Within r²SCANh, ScAu (space group Pm-3m) is found to have a cell length a of 3.382 angstrom. In the lab, it shows a = 3.37 Å (CsCl type, 298 K).
Within B3LYP, rock salt GdN is found to have a V/N of 15.8 Å3/atom. Experiment gives GdN (Fm-3m) a volume of 15.62 Å³/atom (diffraction).
PtS (space group P4_2/mmc) was studied in revPBE+D3, where its cell length a equals 3.438 angstrom and its c equals 6.136 angstrom. When it is measured, a = 3.469, c = 6.109 Å (tetragonal, B17).
Within G0W0 and the Bethe-Salpeter equation, for the lowest exciton, which may be dark or indirect, calomel (HgCl) (after r2SCAN+rVV10 structural relaxation) (remark: estimated for the indirect exciton, with the direct one at 3.96 eV) is found to have a theoretical optical bandgap (Eg^opt) of 3.42 eV. When it is measured, the band gap is 3.5 eV.
Within r²SCAN+D4, EuB6 (space group Pm-3m) is found to have a magnetic moment of 0.98 μB per atom. In the lab, it shows a net moment of 1 μB/atom.
Pb3Bi(PO4)3 (space group Cc) was studied in r²SCAN0, where its theoretical electronic band gap equals 6.22 eV.
Within DFT-PBEsol, Cs2Cd3Te4 (space group Ibam) is found to have a formation energy of -0.69 eV per atom.
Within BLYP, B2 CsI (remark: without LO-TO splitting) is found to have an ω_max(Γ) of 36 1/cm. Experimentally, it has a highest zone-centre phonon of 63.7 cm⁻¹ (give or take 1.7).